Simulation summary

| Formula | Symmetry | Case | experimental value | Method | Volume [Å³/atom] |
|---|---|---|---|---|---|
| Ti4GeC3 | P63/mmc | - | - | r2SCAN meta-GGA | 11.7 |
| Nb7Mo | P4/mmm | - | - | r2SCAN meta-GGA | 17.6 |
| Ba₀.₂₃₈Sr₀.₇₆₂TiO₃ | Pm3̄m, No. 221 | randomly mixed alloy | - | r2SCAN meta-GGA | 12.2 |
| HgPdBr4 | P21/c | - | - | r2SCAN+rVV10 | 27.7 |
| β-Bi₂Ti₄O₁₁ | - | - | volume = 12.24 Å³/atom (diffraction) | r2SCAN meta-GGA | 12.2 |
| Cu2Zn0.75Mn0.25SiS4 | Pmn21 | random alloy | - | r2SCAN meta-GGA | 18.0 |
| CuGaSe₀.₇₅Te₁.₂₅ | I4̄2d, No. 122 | randomly mixed alloy | - | r2SCAN+rVV10 | 24.8 |
| PdP3 | Im-3 | - | - | r2SCAN meta-GGA | 17.1 |